Computed values

## GaF3 (gallium(III) fluoride) (R-3c)
HSE06+D3 results
mean atomic volume: 11.6 A^3/atom
experiment: volume = 11.77 Å³/atom (293 K, diffraction)

## orthorhombic CuFe2S3
rev-vdW-DF2 results
calculated smallest direct band-gap energy E_g,dir: 0.20 eV

## eta-AuSn4 (Ccce)
MACE-MPA-0 (a learned potential that was trained on PBE), at its own relaxed structure and not DFT's results
mean atomic volume: 26.2 A^3/atom
experiment: AuSn4 (Aea2): volume = 24.84 Å³/atom (diffraction)

## Pb7O4(BO3)Br3 (C2/c)
HSE06 results
enthalpy of formation: -1.31 eV atom⁻¹

## Lu5Si3 (P6_3/mcm)
r²SCAN+D4 results
mean atomic volume: 22.1 A^3/atom
experiment: volume = 22.35 Å³/atom (diffraction)

## Cs2HgSn3Se8 (P2_12_12_1)
MS2 results
mean atomic volume: 35.4 A^3/atom
experiment: volume = 33.20 Å³/atom (293 K, diffraction)

## PrFe4P12 (Im-3)
MS2 results
compression modulus: 160 GPa

## GdB6 (gadolinium hexaboride) (Pm-3m)
r²SCAN+D3 results
calculated E_gap: 0.00 eV

## PrNi5 (P6/mmm)
r²SCAN results
remark: 4f moments left out
net magnetization: 0.31 μ_B/atom

## CeSn3 (Pm-3m)
revPBE+D3 results
C33: 108 GPa
C44: 50.8 GPa
C66: 50.8 GPa

## Heusler Co2TiGa
r²SCAN+rVV10 results
enthalpy of formation: -0.52 eV atom⁻¹
experiment: formation enthalpy = -216.8 kJ/mol (powder, 298 K, high-temperature direct synthesis calorimetry)

## AuCu3-type TmPt3
BEEF-vdW results
lattice parameter a: 4.117 Å
experiment: a = 4.042 Å (ordered Cu3Au type)

## OsTe2 (Pa-3)
PBE results
mean atomic volume: 22.6 A^3/atom
experiment: volume = 21.81 Å³/atom (diffraction)

## Ba2In2Se5 (Pbca)
revPBE+D3 results
calculated smallest direct band-gap energy E_g,dir: 1.50 eV

## minium (lead tetroxide)
revPBE+D3 results
mean atomic volume: 18.9 A^3/atom
experiment: volume = 18.20 Å³/atom (293 K, diffraction)

## spinel ZnCr2Se4, geometry optimized with r2SCAN
CAM-B3LYP results
calculated E_gap: 3.67 eV
experiment: optical gap = 1.3 eV (spinel, 298 K)